First-principles data

formula  space group  system  theory  result  experiment
Ag2CdS3SiTe  Cm  +2.4% biaxial strain in the (001) plane  DFT-HSE06  lattice parameter along the a axis 8.451 Å; lattice parameter b 8.168 Å; unit-cell parameter c 7.058 Å; crystallographic density Dx 4.842 g cm⁻³; nearest-neighbor distance averaged over all atoms 2.353 Å; shortest center-to-vertex distance in the Te coordination polyhedron 2.523 Å  -
Ag4InSc5  P4/mmm  -  DFT-PBEsol  average volume per atom 19.9 Å3/atom  -
Au2Cu3  I4/mmm  -  DFT-PBEsol  density of states within about 0.2 eV of the Fermi energy 0.291 states/eV per atom  -
At2Ba  P-3m1  -  DFT (LDA)  directionally averaged hole effective mass (harmonic mean) 0.663 m_e  -
BiCu6Sn  P-6m2  -  HISS  calculated energy gap 0.00 eV  -
CoPd3Y2  R-3m  -  DFT-r2SCAN  ΔEf -0.62 eV per atom  -
C4H16Cl6N2Pt  Immm  at 2 GPa  rVV10  average electron effective mass 1.10 m_e  -
BaLaFeRuO6  I-4  -  DFT-r2SCAN  density of states within about 0.2 eV of the Fermi energy 0.220 states/eV per atom; spin polarization P close to the Fermi level -100 %; maximum site-projected spin moment 3.929 μB  -
post-perovskite diiron trioxide  -  -  DFT-r2SCAN  maximum first-shell bond length around iron 2.567 Å  -
Rb2SSb2Sc2  I4/mmm  on the lattice of Rb2Sc2Bi2S  WC  density of states within about 0.2 eV of the Fermi energy 0.280 states/eV per atom  -
Hf3TiS4Se4  P-3m1  -  r2SCAN+D3(BJ)  average volume per atom 22.9 Å3/atom  -
CuAu-ordered GaP0.5As0.5  P-4m2  +2% biaxial strain in the (001) plane  GW (G0W0@PBE)  calculated energy gap 1.33 eV  unstrained GaP0.5As0.5 (alloy, F-43m): band gap 2.0 eV (300 K)